DFT results

We ran GGA-PBEsol on Mg2SO (P4/mmm) (+1% biaxial strain in the (001) plane, other dimensions held) and found that its softest optical mode frequency at q = 0 (negative if unstable) is -196.3 cm⁻¹ and its ⟨ε∞⟩ is 4.589.

When Ge₃In₂O₆ (I4/mmm) is calculated with r²SCAN, the theoretical lowest direct band-gap energy E_dir is 1.094 eV.

When a 2D slab of SbAsSe₂Te is calculated with GGA-PBEsol (remark: doubtful), the electron affinity is 4.75 eV.

When Y₂Sc₅InN₈ (Cmmm) (+0.75% shear strain between [010] and [001]) is calculated with PET-OMat-S (machine-learned potential), the energy relative to the unstrained structure is 0.287 meV/atom and the τ is 0.963 GPa.

When BaSrHf₂O₆ (P4/mmm) (-3% biaxial strain in the (001) plane) is calculated with GGA-PBEsol, the theoretical bandgap is 3.54 eV.

When Cu₂SiP₂Cl₂ (Fmm2) is calculated with PET-OMat-S (machine-learned potential), the softest optical mode frequency at q = 0 (negative if unstable) is 10.21 cm⁻¹.

We ran r²SCAN on Rh₅B₄ (P6₃/mmc) (-1% uniaxial strain along [11-20]) and found that its unit-cell edge length a is 3.317 Å, its unit-cell parameter c is 20.46 Å, its crystal density is 9.559 g/cm3, its average nearest-neighbour interatomic distance is 2.117 Å, its shortest Rh–neighbor distance in the first coordination shell is 2.064 Å and its d_max from Rh to its first coordination shell is 2.304 Å. Experiment gives unstrained Rh5B4 (hexagonal, P63/mmc) a = 3.306, c = 20.394 Å and a density of 9.6 g/cm³ (theoretical density).

When epsilon-Ag₂V₄O₁₁ is calculated with PBE+U, the mean atomic volume is 12.6 A^3/atom. As measured, Ag2V4O11 (C2/m) has a volume of 12.13 Å³/atom (diffraction).

We ran GW (G₀W₀@PBE) on In₂GaAlO₆ (P6̄m2) and found that its theoretical bandgap is 3.49 eV.

We ran HSE06@PBE on alpha-NaOH (Cmcm) and found that its theoretical bandgap is 4.58 eV.

We ran PW91 on GeSi₂ (P3̄m1) (+3.6% biaxial strain in the (0001) plane) (remark: without LO-TO splitting) and found that its top zone-centre optical mode is 474 cm⁻¹.

When rock-salt LiCl (+2% biaxial strain in the (001) plane, other dimensions held) is calculated with PBE+D3(BJ), the softest optical mode frequency at q = 0 (negative if unstable) is 177.6 cm⁻¹.